DFT results

formula, space group, case, functional, remark, result, experiment
W2MoO9, Cmmm, +2.4% biaxial strain in the (001) plane, SevenNet-l3i5 (machine-learned potential), -, volume per atom 16.4 Å^3/atom, -
Ge5Si11, "Pm, #6", +0.5% isotropic strain within the (001) plane, Tersoff (force field), -, "strain energy per atom 0.660 meV atom⁻¹; average in-plane normal stress (+ tensile, − compressive) 1.009 GPa", -
LaYBr3Cl3, "P-6, #174", +1.5% isotropic strain within the (0001) plane, DFT-LDA, -, calculated smallest direct gap 3.324 eV, -
NiAg, "P4/mmm, #123", -, TPSS, -, net magnetization 0.16 Bohr magnetons per atom, -
Bi2Se2Te, -, "sheet, biaxially strained in plane by +0.8%", CHGNet 0.3.0 (machine-learned potential), without LO-TO splitting, maximum zone-center phonon frequency (no LO-TO splitting) 98 cm-1, -
Rb3PBr6, "Fm-3m, #225", under 1 GPa, GGA-PBE, -, volume per atom 37.2 Å^3/atom, -
Ta3VC4, "Pm-3m, #221", with the lattice vectors of Hf3VC4, rev-vdW-DF2, doubtful, largest atomic spin magnetic moment 0.328 Bohr magnetons, -
rock-salt magnesium telluride, -, -, GGA-PBEsol, -, shear modulus (VRH average) 33.21 GPa; modulus of elasticity (Hill average) 81.64 GPa; relative energy vs. the wurtzite polymorph -1.89 meV atom⁻¹, -
GeSi5N8, "I-4, #82", -, PBE0@PBE, -, calculated bandgap energy 5.80 eV, -
Ge2SiN4, "Pm, #6", "ε_[010] = -2%, uniaxial", DFT-LDA, -, volume per atom 11.4 Å^3/atom, -
PbGe2Si7, "R3m, #160", -, PET-OMat-S (machine-learned potential), -, lowest zone-centre optic mode frequency (negative when imaginary) 26.66 cm-1, -
W4Se7Te, "P3m1, #156", -, SevenNet-0+D3(BJ) (machine-learned potential), -, volume per atom 20.7 Å^3/atom, -
Sn5C3, "P-43m, #215", -, r²SCAN, without LO-TO splitting, maximum zone-center phonon frequency (no LO-TO splitting) 480 cm-1, -
tiemannite (mercury selenide), -, +1.5% isotropic strain within the (001) plane, GGA-PBE, -, lowest zone-centre optic mode frequency (negative when imaginary) 109.1 cm-1, -
orthorhombic MgSiN2, Pna21, -1% biaxial strain in the (010) plane, r²SCAN, -, calculated smallest direct gap 5.324 eV, "MgSiN2 (Pna21): smallest direct gap 6.35 eV (film, optical transmittance)"
MnAu2, "I4/mmm, #139", under 10 GPa, GGA-PBE, -, volume per atom 15.8 Å^3/atom, -